DFT results

* TlAlPAs in P3m1: DFT-LDA (remark: without LO-TO splitting) highest optical phonon frequency at Γ 381 1/cm
* Ag3Pt in Pm-3m: PET-OMat-S (machine-learned potential) polycrystalline longitudinal sound velocity 3.659 km/s, polycrystalline transverse sound velocity 1.684 km/s, ΘD (elastic) 219.6 K
* AlGa2N3 in P6_3mc, -3% biaxial strain in the (10-10) plane: DFT (PBEsol) volume 10.6 Å^3/atom
* ZrTiO4 (zirconium titanate) in P2/c, +1.2% biaxial strain in the (001) plane: DFT (PBEsol) elastic strain energy 2.835 meV per atom, average in-plane stress (σxx + σyy)/2 (tensile > 0) 3.119 GPa
* cubic SbRb3 in Fm-3m: DFT (PBE) volume 45.2 Å^3/atom
* Al6FeMo in C2/m, +1.2% biaxial strain in the (100) plane: DFT-LDA mean density of states in a window of roughly ±0.2 eV centred on EF 0.521 states/eV per atom, elastic strain energy 3.637 meV per atom, average in-plane stress (σxx + σyy)/2 (tensile > 0) 3.503 GPa
* SnSrLi2S4 in I-42m: DFT (PBE) (remark: doubtful) effective mass of electrons 0.72 mₑ
* LiBiO3 in R-3c, +1% biaxial strain in the (0001) plane: DFT (PBE) elastic strain energy 1.288 meV per atom, average in-plane stress (σxx + σyy)/2 (tensile > 0) 1.857 GPa
* Bi2Mg4Se in P4/mmm: DFT (PBEsol) volume 28.0 Å^3/atom
* PbSrAsI in Pmm2: DFT-LDA (remark: doubtful: the gap is so narrow that the bands may be crossed or inverted) computed smallest direct gap 0.985 eV
* TaRhTe4, sheet: DFT (r2SCAN) (remark: doubtful: it includes the strain energy of another functional's geometry) enthalpy of formation -0.45 eV atom⁻¹
* BiNi2Y2Sb in R3m: PET-OMat-S (machine-learned potential) C44 60.45 GPa
* Zn2Mg2SeTe3 in Fmm2: DFT (PBEsol) volume 28.9 Å^3/atom
* Ga2TeSe in P3m1, +1.2% biaxial strain in the (0001) plane: PBE+D3(BJ) lattice parameter a 3.985 angstrom, c 32.12 angstrom, crystallographic density Dx 5.203 g/cc, avg. NN distance rNN 2.525 angstrom, minimum first-shell distance around Ga 2.442 angstrom, maximum first-shell Ga–neighbour separation r_max 2.654 angstrom
* NbZrHf2O8 in Amm2: DFT-LDA (remark: doubtful) mean density of states in a window of roughly ±0.4 eV centred on EF 0.314 states/eV per atom
* CSiO4 in I4_1md, +2.4% uniaxial strain along [110]: PBEsol+D3 harmonic average of the effective mass of holes over crystal directions 2.056 mₑ
* In4TeSeS2, atomically thin sheet, -2% uniaxial strain in its plane, at right angles to a shortest lattice vector: GLLB-SC effective mass of electrons 0.25 mₑ
* Cu3TeS3Cl in R3m, -0.8% biaxial strain in the (0001) plane: DFT (PBE) out-of-plane strain ε⊥ for the (0001) orientation 0.571 %
* rock-salt GaAs in Fm-3m: GFN1-xTB (tight binding) Hill shear modulus 20.75 GPa, VRH Young's modulus 56.51 GPa, energy difference ΔE with respect to the wurtzite phase 209.0 meV per atom, Poisson's ratio (Hill) 0.362, polycrystalline longitudinal sound velocity 3.956 km/s, polycrystalline transverse sound velocity 1.842 km/s; vs experiment: GaAs (F-43m): Young's modulus = 117 GPa, Poisson's ratio = 0.23, longitudinal speed of sound = 5.24 km/s, transverse speed of sound = 3.35 km/s (single crystal, 300 K, piezoelectrically active shear mode); GaAs (phase not stated): shear modulus = 46.6 GPa (isotropic average)
* In3AsSb2 in Imm2, at 4 GPa: PET-OMat-S (machine-learned potential) (remark: without LO-TO splitting) highest optical phonon frequency at Γ 222 1/cm
* NbSnBa2O6 in P4/mmm: SevenNet-l3i5 (machine-learned potential) min. optical phonon freq. at Γ (imag. as negative) 76.66 1/cm
* BN in Fmm2, +4.5% biaxial strain in the (010) plane: rev-vdW-DF2 (remark: without LO-TO splitting) highest optical phonon frequency at Γ 1111 1/cm; vs experiment: unstrained BN (hexagonal, AA' stacking, P63/mmc): highest zone-centre phonon = 1367 cm⁻¹ (infrared spectroscopy)
* NiLaBa3O6 in R-3c: PBE+U maximum local spin moment 1.600 Bohr magnetons
* Co5Pd4Fe2Mn in Pmm2: SevenNet-l3i5 (machine-learned potential) enthalpy of formation -0.04 eV atom⁻¹